Relaxed structures from a DFT study of H on C's site in C (Fd-3m)

They can include metastable forms and reference structures, such as a clean host or a free molecule. Learned potentials proposed many of the starting structures, and made any amorphous part.

A periodic cell (C127H, charge +1), relaxed in r2SCAN with forces of up to 0.60 eV/Å left:
128
Lattice="7.1195 -7.1195 0 7.1195 0 7.1195 0 -7.1195 7.1195" pbc="T T T"
C 6.578 -5.724 1.448
C 4.891 -3.999 1.35
C 3.121 -2.23 1.35
C 1.391 -0.545 1.444
C 7.557 -8.455 2.233
C 5.786 -6.68 2.234
C 4.007 -4.894 2.23
C 2.224 -3.113 2.229
C 6.675 -7.565 3.131
C 4.883 -5.779 3.135
C 8.452 -5.788 3.124
C 3.117 -4.002 3.119
C 6.665 -3.997 3.129
C 1.34 -2.235 3.132
C 4.896 -2.223 3.121
C 3.122 -0.452 3.128
C 7.565 -10.23 4.008
C 5.782 -8.456 4.015
C 9.344 -8.452 4.01
C 4.007 -6.674 4.009
C 7.563 -6.675 4.013
C 2.23 -4.888 4.004
C 5.787 -4.895 4.011
C 4.008 -3.111 4.009
C 6.676 -9.344 4.903
C 4.895 -7.564 4.903
C 8.456 -7.563 4.904
C 3.13 -5.779 4.886
C 6.676 -5.785 4.904
C 10.235 -5.784 4.903
C 1.339 -3.984 4.881
C 4.897 -4.003 4.9
C 8.457 -4.006 4.903
C 3.117 -2.221 4.899
C 6.664 -2.23 4.896
C 4.891 -0.452 4.896
C 7.585 -11.988 5.766
C 5.786 -10.237 5.793
C 9.349 -10.225 5.785
C 4.001 -8.453 5.794
C 7.564 -8.453 5.792
C 11.126 -8.452 5.792
C 2.245 -6.653 5.77
C 5.784 -6.675 5.792
C 9.344 -6.674 5.792
C 4.012 -4.889 5.786
C 7.564 -4.894 5.793
C 5.787 -3.115 5.792
C 1.407 -5.702 6.598
C 6.575 -0.55 6.619
C 6.689 -11.125 6.678
C 4.897 -9.343 6.681
C 8.458 -9.341 6.679
C 6.676 -7.563 6.682
C 10.234 -7.563 6.682
C 3.111 -7.55 6.679
C 4.897 -5.782 6.68
C 8.456 -5.784 6.682
C 12.016 -5.789 6.687
C 3.13 -3.988 6.674
C 6.676 -4.006 6.683
C 10.235 -4.006 6.681
C 4.884 -2.237 6.675
C 8.453 -2.227 6.686
H 7.895 -13.435 7.21
C 5.809 -12.036 7.564
C 9.365 -11.991 7.55
C 4.005 -10.234 7.564
C 7.567 -10.233 7.569
C 11.128 -10.23 7.572
C 5.784 -8.453 7.571
C 9.345 -8.453 7.571
C 12.907 -8.454 7.58
C 2.201 -8.434 7.563
C 4.003 -6.672 7.569
C 7.565 -6.674 7.572
C 11.126 -6.675 7.573
C 5.784 -4.894 7.571
C 9.345 -4.894 7.572
C 7.563 -3.115 7.573
C 8.457 -11.126 8.448
C 3.11 -5.782 8.447
C 6.678 -9.343 8.459
C 10.234 -9.344 8.461
C 4.896 -7.561 8.459
C 8.456 -7.563 8.461
C 12.009 -7.564 8.462
C 6.676 -5.784 8.46
C 10.235 -5.785 8.461
C 4.895 -4.006 8.461
C 8.455 -4.006 8.461
C 6.675 -2.234 8.463
C 9.322 -13.787 9.333
C 7.576 -12.035 9.333
C 11.12 -12.016 9.35
C 5.788 -10.233 9.348
C 9.343 -10.237 9.349
C 4.005 -8.451 9.348
C 12.901 -10.236 9.354
C 7.565 -8.453 9.351
C 11.123 -8.455 9.353
C 5.784 -6.673 9.351
C 9.345 -6.674 9.351
C 7.564 -4.895 9.351
C 10.234 -11.125 10.24
C 8.457 -9.343 10.239
C 12.014 -9.345 10.243
C 6.678 -7.562 10.239
C 10.234 -7.564 10.242
C 4.896 -5.783 10.24
C 8.458 -5.782 10.239
C 6.677 -4.005 10.241
C 11.125 -13.787 11.131
C 9.344 -12.015 11.13
C 12.905 -12.016 11.133
C 7.574 -10.233 11.132
C 11.123 -10.235 11.133
C 5.788 -8.451 11.13
C 9.342 -8.453 11.133
C 7.566 -6.672 11.13
C 12.017 -11.125 12.022
C 10.234 -9.342 12.023
C 8.458 -7.55 12.022
C 6.69 -5.781 12.022
C 12.926 -13.786 12.932
C 11.127 -12.015 12.912
C 9.344 -10.233 12.912
C 7.577 -8.434 12.934

A periodic cell (C127H, charge -2, net moment 1 μB), relaxed in r2SCAN with forces of up to 0.53 eV/Å left:
128
Lattice="7.1195 -7.1195 0 7.1195 0 7.1195 0 -7.1195 7.1195" pbc="T T T"
C 4.883 -3.998 1.325
C 3.122 -2.228 1.327
C 6.584 -5.739 1.382
C 1.392 -0.486 1.378
C 7.576 -8.447 2.218
C 5.776 -6.66 2.214
C 3.998 -4.892 2.222
C 2.222 -3.111 2.222
C 6.675 -7.558 3.101
C 4.882 -5.791 3.119
C 8.45 -5.79 3.1
C 3.109 -4.003 3.111
C 6.676 -4.004 3.112
C 1.326 -2.223 3.113
C 4.895 -2.223 3.113
C 3.122 -0.438 3.119
C 7.569 -10.23 4
C 9.341 -8.452 4.001
C 5.785 -8.449 3.997
C 4 -6.667 4.001
C 7.559 -6.672 3.995
C 2.221 -4.892 4.003
C 5.779 -4.894 3.999
C 4 -3.114 4.003
C 6.674 -9.344 4.89
C 4.893 -7.561 4.888
C 8.451 -7.562 4.889
C 3.122 -5.789 4.885
C 6.672 -5.782 4.889
C 10.23 -5.782 4.889
C 1.326 -3.997 4.886
C 4.895 -4.003 4.893
C 8.45 -4 4.89
C 3.11 -2.222 4.893
C 6.676 -2.221 4.893
C 4.883 -0.435 4.887
C 7.587 -12.029 5.798
C 5.787 -10.239 5.785
C 9.341 -10.233 5.781
C 7.561 -8.454 5.781
C 11.118 -8.452 5.782
C 4.001 -8.448 5.783
C 5.781 -6.672 5.78
C 9.338 -6.673 5.78
C 2.218 -6.646 5.79
C 4.003 -4.891 5.78
C 7.559 -4.891 5.781
C 5.779 -3.108 5.783
C 1.394 -5.73 6.614
C 6.586 -0.488 6.625
C 6.678 -11.138 6.676
C 4.894 -9.344 6.67
C 8.451 -9.346 6.672
C 3.111 -7.558 6.674
C 6.672 -7.563 6.67
C 10.229 -7.562 6.672
C 4.894 -5.781 6.671
C 8.451 -5.781 6.67
C 12.01 -5.783 6.673
C 3.12 -3.997 6.678
C 6.672 -3.999 6.671
C 10.23 -3.999 6.671
C 4.883 -2.228 6.68
C 8.45 -2.21 6.68
C 9.336 -12.023 7.535
C 5.78 -12.023 7.573
C 4.001 -10.232 7.565
C 7.56 -10.243 7.561
C 11.119 -10.23 7.557
C 2.235 -8.458 7.576
C 5.782 -8.454 7.562
C 9.338 -8.455 7.561
C 12.897 -8.441 7.55
C 4 -6.672 7.561
C 7.56 -6.673 7.562
C 11.119 -6.672 7.562
C 5.781 -4.891 7.561
C 9.338 -4.891 7.562
C 7.56 -3.105 7.562
H 7.973 -14.024 7.799
C 8.449 -11.138 8.442
C 3.111 -5.784 8.447
C 6.676 -2.211 8.447
C 6.673 -9.346 8.451
C 10.229 -9.345 8.451
C 4.894 -7.562 8.451
C 8.451 -7.563 8.453
C 12.009 -7.562 8.452
C 6.672 -5.781 8.453
C 10.229 -5.782 8.452
C 4.893 -3.999 8.451
C 8.451 -3.999 8.452
C 9.355 -13.806 9.348
C 7.548 -12.038 9.316
C 11.12 -12.013 9.338
C 5.78 -10.235 9.34
C 9.334 -10.239 9.337
C 12.904 -10.227 9.338
C 4.005 -8.454 9.343
C 7.559 -8.454 9.343
C 11.117 -8.451 9.34
C 5.782 -6.673 9.344
C 9.338 -6.672 9.344
C 7.561 -4.891 9.343
C 10.23 -11.123 10.229
C 8.452 -9.343 10.233
C 12.012 -9.34 10.23
C 6.673 -7.561 10.235
C 10.229 -7.562 10.235
C 4.894 -5.78 10.234
C 8.451 -5.782 10.235
C 6.674 -4 10.233
C 11.121 -13.794 11.121
C 9.334 -12.014 11.116
C 12.907 -12.015 11.128
C 7.557 -10.231 11.121
C 11.119 -10.232 11.121
C 5.78 -8.45 11.124
C 9.334 -8.447 11.128
C 7.56 -6.672 11.131
C 12.013 -11.124 12.013
C 10.23 -9.34 12.012
C 8.45 -7.553 12.026
C 6.679 -5.786 12.026
C 12.9 -13.801 12.911
C 11.118 -12.013 12.903
C 9.334 -10.227 12.904
C 7.549 -8.426 12.925
